ordered Ga0.5Al0.5As in P3m1, #156, Hg_Al, 1-in-9 doping, with -0.8% equibiaxial strain parallel to (0001) | DFT-LDA (remark: doubtful: it includes the strain energy of another functional's geometry) | ΔE_sub 1.84 eV
HfTi2N3 in P-3m1, #164, (10-10) facet, 7.9 Å thick layer | GGA-PBEsol (remark: doubtful: the average over energy may be far from the value at the Fermi level itself, and can even change the other way) | DOS near E_F (about ±0.2 eV) 0.509 states/eV per atom
alpha-GeTe in R3m, (11-20) surface, 10.6 Å film | GGA-PBE | electron affinity 4.20 eV; vs experimental value: GeTe (R3m): electron affinity = 4.2 eV (2e+20 carriers per cm³, from Al-Al2O3-GeTe junction, tunnelling)
Ga2AlAsSb2 in Cm, #8, As_Sb^× (site 1 of 4), 36-atom cell, chemical potentials of the pure elements | r2SCAN meta-GGA (remark: doubtful: it includes the strain energy of another functional's geometry) | formation energy E_f -0.25 eV
NbMoAl10 in R-3, #148, Mo_Nb^×, supercell size: 48 atoms | GGA-PBE | average displacement of first-nearest-neighbor atoms away from the defect site -0.018 Å | largest host-atom relaxation distance 0.023 Å
LiIn3 in Pm-3m, #221, Ge_In, 1/24 substitution | r2SCAN meta-GGA | DOS near E_F (about ±0.4 eV) 0.353 states/eV per atom
CaZrTa2O8 in C2, #5, Vac_Ta^× (site 2 of 2), supercell size: 24 atoms | r2SCAN meta-GGA (remark: doubtful) | net spin magnetization integrated over the cell 4.998 μ_B | largest local magnetic moment (spin contribution) 0.931 μ_B
ZrSn3S8 in P2/m, #10, 2D sheet, 2 ML | DFT-LDA | cleaving energy 0.29 J/m^2
stannic selenide (SnSe2) in I-42d, #122, (1 1 0) facet, 17.8 Å thick layer | r2SCAN meta-GGA | theoretical smallest valence-to-conduction band gap at the same k-point 1.517 eV; vs experimental value: bulk SnSe2 (CdI2 type (C6), P-3m1): smallest direct gap = 1.62 eV (direct transition, optical absorption)
chromium thiobromide (CrSBr) in Pmmn, #59, 2D sheet, 1 layer thick | HSE03 | net magnetization 1.00 μ_B/atom
TiCrI6 in R3, #146, 2D sheet, 2 ML | PBE+D3(BJ) | largest local magnetic moment (spin contribution) 3.065 μ_B
Mg2Cd2SnSiO8 in Imm2 | SevenNet-0 (machine-learned potential) | volume per atom 12.1 A^3/atom
ordered Ta0.5Nb0.5N in P-3m1, #164, (10-10) facet, 7.5 Å thick layer | PET-OMAD-S (machine-learned potential) | surface energy per unit area 2.01 J/m^2
Te2GeO6 in P2_1/c, #14, (0 1 0) facet, 10.3 Å thick layer | PBEsol+D3(BJ) | electron affinity 4.22 eV
ScCu3In2O6 in C2/m, #12, (0 1 0) facet, 9.8 Å thick layer | DFT-LDA | electron affinity 4.18 eV
Cr3P in I-4, #82, Co_Cr (next to 12 Cr and 2 P), dopant: Co, 4.17% | GGA-PBEsol | DOS near E_F (about ±0.4 eV) 0.996 states/eV per atom
chromium oxide bromide (CrOBr), 2D sheet | HSEsol | electron affinity 4.03 eV
SrHfRu2Si2 in P4mm, #99, Vac_Hf^×, 24-atom cell, chemical potentials of the pure elements | GGA-PBEsol (remark: doubtful: it includes the strain energy of another functional's geometry) | formation energy E_f 1.70 eV
ordered Sn0.25Ge0.75O2 in P2, #3 | DFT-LDA | theoretical VBM–CBM gap 1.65 eV
wurtzite zinc monoselenide, (10-10) facet, 3.4 Å thick layer | PBE+U | electron affinity 3.31 eV; vs experimental value: ZnSe (cubic, F-43m): electron affinity = 4.09 eV
Ta2Nb4C3 in C2/m, #12, Vac_Nb^× (site 2 of 2), supercell size: 27 atoms | GGA-PBEsol | average displacement of first-nearest-neighbor atoms away from the defect site 0.063 Å | largest host-atom relaxation distance 0.067 Å
HfTaC2 in P-4m2, #115 | DFT-LDA | DOS near E_F (about ±0.4 eV) 0.336 states/eV per atom | energy of mixing ΔE_mix (reference states: HfC and TaC, both in space group F-43m) -37.57 meV/atom | isotropic shear modulus μ (Hill approximation) 69.47 GPa | aggregate Young's modulus Y (VRH) 188.2 GPa; vs experimental value: HfTaC2 (alloy, Fm-3m): Young's modulus = 549 GPa (95.7% dense)
zirconium(IV) molybdate (ZrMo2O8) in P-3m1, #164, 2D sheet, 2 ML | PBE0@PBE | electron affinity 4.70 eV
PtZnO2 in P4/nmm, sheet, 3 layers | LAK | electron affinity 4.73 eV